| compound | symmetry | case | method | remark | result | experiment |
|---|---|---|---|---|---|---|
| FePO4 | Cmcm | (001) plane strained biaxially by -2% | PBE | - | lattice constant a 5.201 Å; lattice constant b 7.763 Å; lattice constant c 6.561 Å; density 3.782 g/cm³; mean distance to the nearest neighbour 1.605 Å; shortest distance from O to its first shell of neighbours 1.532 Å | FePO4 (Cmcm): a = 5.231, b = 7.774, c = 6.333 Å (neutron powder diffraction, on the paper's own axes); unstrained FePO4 (ε, orthorhombic, CrVO4 type, Cmcm): density 3.86 g/cm³ (298 K, average of several determinations, X-ray crystal structure) |
| Cs2CdHgH6 | Fm-3m | - | PBE+SOC | - | volume 16.1 Å³ per atom | - |
| Pb2ZrTiO6 | I4mm | - | PET-MAD-S 1.6+D3(BJ) (machine-learned potential) | - | volume 13.4 Å³ per atom | - |
| Cu2PbGeS4 | I-4 | (001) in-plane biaxial strain of +2.4%, no out-of-plane cell relaxation | r2SCAN | - | calculated band gap 0.83 eV | unstrained Cu2PbGeS4 (phase not stated): band gap 1.55 eV (trigonal) |
| In2GaAlSb4 | Pmm2 | - | PBEsol | - | lowest optical phonon at the zone centre (negative if imaginary) 40.49 cm⁻¹ | - |
| Heusler MnRu2Si | Fm-3m | - | PET-OMat-S (machine-learned potential) | - | formation energy -0.46 eV per atom | - |
| MnP-type IrSi | Pnma | pressurized to 10 GPa | r2SCAN | - | volume 13.6 Å³ per atom | IrSi (Pnma) at ambient pressure: volume 13.99 Å³/atom (diffraction) |
| Mg4SSeTe2 | P-42m | (001) plane strained biaxially by -0.5% | PBEsol | without LO-TO splitting | highest zone-center phonon frequency 306 cm⁻¹ | - |
| TiS2 | P-3m1 | - | LDA | without LO-TO splitting | highest zone-center phonon frequency 390 cm⁻¹ | - |
| SnGe3 | P63mc | +1% biaxial strain in the (0001) plane | MACE-MPA-0 (machine-learned potential) | - | volume 26.7 Å³ per atom | - |
| 2H-WSe2 | - | - | PET-OMAD-S+D3(BJ) (machine-learned potential) | - | volume 18.8 Å³ per atom | volume 20.26 Å³/atom (diffraction) |
| Cu2Co2AsSb | P4mm | +1.5% uniaxial strain along [110] | PBE | - | volume 14.7 Å³ per atom | - |
| MgSnO2 | P4/nmm | - | LDA | - | volume 14.2 Å³ per atom | - |
| CdHgZnS3 | Imm2 | - | PBE | - | volume 24.4 Å³ per atom | - |
| Mo3ReS8 | P-6m2 | - | LDA (VWN) | doubtful | largest spin moment on one atom 0.000 μB | - |
| Al3PAs2 | P3m1 | (11-20) plane strained biaxially by +1% | PET-MAD-S 1.6 (machine-learned potential) | - | volume 22.4 Å³ per atom | - |
| Ga2AlPAs2 | I-4m2 | (001) plane strained biaxially by +3% | PBE | - | lattice constant a 4.125 Å; lattice constant c 16.52 Å; density 4.103 g/cm³; mean distance to the nearest neighbour 2.468 Å; shortest distance from P to its first shell of neighbours 2.444 Å; longest distance from P to its first shell of neighbours 2.444 Å | - |
| LiFe6SnGe3 | R3m | (0001) plane strained biaxially by -0.8% | PBEsol | - | volume 12.9 Å³ per atom | - |
| InSe | - | two-dimensional structure, +4% uniaxial strain along the shortest lattice vector, other dimensions fixed | PBEsol | - | hole mass (harmonic mean over directions) 0.673 m_e; energy relative to the unstrained cell 6.773 meV/atom; uniaxial stress, positive in tension 1.074 N/m | - |
| Ag2CuSn | P3m1 | pressurized to 2.5 GPa | PBE | - | lattice constant a 3.060 Å; lattice constant c 8.953 Å; density 9.103 g/cm³; mean distance to the nearest neighbour 2.760 Å; shortest distance from Cu to its first shell of neighbours 2.688 Å; longest distance from Cu to its first shell of neighbours 3.060 Å | - |
| Pd2Fe3 | I4/mmm | - | SevenNet-0 (machine-learned potential) | - | shear modulus (Hill average) 96.27 GPa; Young's modulus (Hill average) 255.8 GPa; elastic constant C11 320.2 GPa; elastic constant C12 211.8 GPa; elastic constant C13 213.4 GPa; elastic constant C33 320.9 GPa | - |
| ZrVTa2Ti2C6 | P3m1 | - | PBE | - | density of states within about 0.4 eV of the Fermi level 0.312 states/eV per atom | - |
| YScAl2N4 | P2/m | - | SevenNet-0 (machine-learned potential) | - | lowest optical phonon at the zone centre (negative if imaginary) 114.8 cm⁻¹ | - |
| CaTiO3 | P4mm | - | PBE | - | static dielectric constant 21.3 | CaTiO3 (perovskite, Pnma): static permittivity 165 (298 K) |
| AlSn | P-6m2 | -4.5% uniaxial strain parallel to [0001] | r2SCAN | - | volume 24.0 Å³ per atom | - |
| GaAlBN3 | P3m1 | pressurized to 7.5 GPa | PBE | - | hole mass (harmonic mean over directions) 0.591 m_e | - |
| HfGeSi2O8 | Pmmm | - | mBJ | - | calculated smallest direct gap 3.466 eV | - |
| SnGeSb4Te8 | - | two-dimensional structure, +1.6% in-plane uniaxial strain perpendicular to the shortest lattice vector | PBEsol+D3(BJ)+SOC | - | calculated band gap 0.00 eV | - |
| RbCaHfNbO6 | F-43m | on the lattice of KCaHfNbO6 | LDA | - | calculated band gap 2.46 eV | - |
| CsPbIF2 | P4/mmm | - | r2SCAN | - | density 5.150 g/cm³; mean distance to the nearest neighbour 2.863 Å; lattice constant a 5.025 Å; lattice constant c 6.448 Å; mean distance from the F site to its 2 nearest neighbours 2.513 Å | - |
| AlB2N3 | C2/m | pressurized to 0.5 GPa | rev-vdW-DF2 | - | calculated smallest direct gap 2.934 eV | - |
| CsSr2AsCl2 | P-6m2 | +0.75% shear strain between [0001] and [1-100] | MACE-MPA-0 (machine-learned potential) | - | energy relative to the unstrained cell 0.047 meV/atom; shear stress 0.057 GPa | - |